Computed values

VRh7 (space group No. 225); vdW-DF-cx; average volume per atom: 14 Å³ per atom
MnFeAl4 (space group No. 123); hybrid DFT (HSE06); average volume per atom: 13 Å³ per atom
Ag2Rh3Zn (space group No. 123), same cell size and shape as Ag2Cu3Zn; DFT (r2SCAN); average nearest-neighbor distance ⟨dNN⟩: 2.612 Å; mean bond length between the Rh site and its 12 nearest neighbours: 2.697 Å
Au2Ge2BiSb (space group No. 6), under uniaxial strain of +0.5% in the [001] direction; DFT (r2SCAN) (remark: doubtful: the k-mesh, or the interpolation on it, may be too coarse); unit cell dimension b: 4.023 Å; c lattice constant: 6.780 Å
chalcopyrite ZnSnN2; hybrid DFT (HSE06); theoretical band-gap energy: 1.2 eV
Zr2AgAuZn2 (space group No. 187); DFT (r2SCAN); lowest Γ-point phonon frequency excluding acoustic modes (imaginary reported as negative): 82.95 cm⁻¹
Ca3Al (space group No. 187); DFT (PBEsol) (remark: without LO-TO splitting); highest-frequency Γ mode without LO–TO splitting: 236 cm⁻¹
La2Cu2SbP (space group No. 187); DFT (PBEsol); mean density of states in a window of roughly ±0.2 eV centred on EF: 0.831 states/eV per atom; G_VRH: 52.24 GPa; polycrystalline Young's modulus (Hill): 131.9 GPa; unscreened plasma energy averaged over polarisation directions: 3.128 eV; intraband plasma energy for polarisation parallel to the basal plane: 3.574 eV; c-axis Drude plasma frequency: 1.950 eV
NaAgLiRhH6 (space group P3m1); r2SCAN+D3(BJ)-ATM; mean clamped-ion dielectric constant: 3.814; long-wavelength refractive index n∞ averaged over polarisation directions: 1.953; birefringence (ne − no): -0.291
BiBr3 (space group C2/m), -0.5% biaxial strain in the (001) plane; hybrid DFT (HSE06); theoretical band-gap energy: 3.5 eV
Mg2SnO4 (space group Cmc21), at 5 GPa; BLYP; average volume per atom: 11 Å³ per atom
TiPdGeSi (space group No. 31); DFT (r2SCAN); average volume per atom: 16 Å³ per atom
Hf2Zr2VMoNi2 (space group I4mm); BEEF-vdW; mean density of states in a window of roughly ±0.4 eV centred on EF: 1.025 states/eV per atom; spin polarization near the Fermi level: -10.54 %; largest on-site spin moment: 1.448 μB
Cd2Hg2SeS2Te (space group No. 6), uniaxial [010] strain of +2%, laterally clamped; Stillinger-Weber (force field); strain energy: 2.836 meV per atom; uniaxial stress (tension positive): 1.628 GPa
TiCd2Sn (space group No. 123), same cell size and shape as TiAu2Sn; DFT (r2SCAN); ρλ figure of merit for basal-plane transport: 16.84 10⁻¹⁶ Ω m²; out-of-plane (c-axis) ρλ product: 18.44 10⁻¹⁶ Ω m²
InGeCrF6 (space group No. 143); DFT (LDA); net magnetization: 0.3 Bohr magnetons per atom
Zn2ZrO4 (space group No. 55); DFT (r2SCAN); directional harmonic mean hole mass ⟨1/mh*⟩⁻¹: 1.532 m₀
ZrNb2TaS8 (space group No. 156); PBEsol+SOC; mean density of states in a window of roughly ±0.4 eV centred on EF: 0.576 states/eV per atom
KInSe2 (space group No. 164), same cell size and shape as KScSe2; r2SCAN+D3(BJ) (remark: without LO-TO splitting); highest-frequency Γ mode without LO–TO splitting: 209 cm⁻¹
NiAgIn (space group F-43m); PET-OMat-S (machine-learned potential); polycrystalline longitudinal sound velocity: 3.571 km/s; transverse wave speed cT in a polycrystalline solid: 1.450 km/s; elastic-constant Debye temperature TD: 183.5 K
Zr6PtZn (space group No. 200); r2SCAN+SOC; formation energy per atom: -0.4 eV/atom
MnSbO2I (space group No. 11); DFT (PBEsol) (remark: not the ground state); ρ: 5.460 g/cm^3; average nearest-neighbor distance ⟨dNN⟩: 2.199 Å; lattice parameter along the a axis: 6.937 Å; unit cell dimension b: 4.074 Å; c lattice constant: 7.222 Å; β (conventional cell): 90.23 degrees
Mn4Rh4BiSb3 (space group No. 215); DFT (PBEsol); bulk modulus: 125 GPa
Ge2SiN4 (space group No. 74), -0.75% (001) biaxial strain; DFT (PBEsol); average volume per atom: 9 Å³ per atom
BeAg2TiS4 (space group No. 121); TASK (remark: doubtful: the run may have ended in a false, metastable or unconverged electronic or spin state); theoretical band-gap energy: 1.5 eV
Bi2Te3-type In2Te3, under uniaxial strain of +1.5% in the [11-20] direction; HSE06+D3(BJ); average volume per atom: 29 Å³ per atom; vs experimental value: unstrained In2Te3 (F-43m): volume = 35.18 Å³/atom (diffraction)
HgMg3S2Te2 (space group P3m1); DFT (r2SCAN); lowest Γ-point phonon frequency excluding acoustic modes (imaginary reported as negative): 23.92 cm⁻¹
CuSiO3 (space group No. 51); PBEsol+DMFT (remark: not the ground state); max. long-lived d moment (PM state): 0.867 μB; max. instantaneous d moment: 0.942 μB
Cs2PdF6 (space group No. 164), at 20 GPa; hybrid DFT (HSE06); theoretical Eg^dir: 4.411 eV
ZrPdAuSn (space group No. 216); hybrid DFT (HSE06); theoretical band-gap energy: 0.0 eV
TiZrIn (space group No. 107); hybrid DFT (HSE06); theoretical band-gap energy: 0.0 eV
FePdPt2 (space group No. 123), under uniaxial strain of -0.75% in the [110] direction; DFT (r2SCAN); net magnetization: 1.2 Bohr magnetons per atom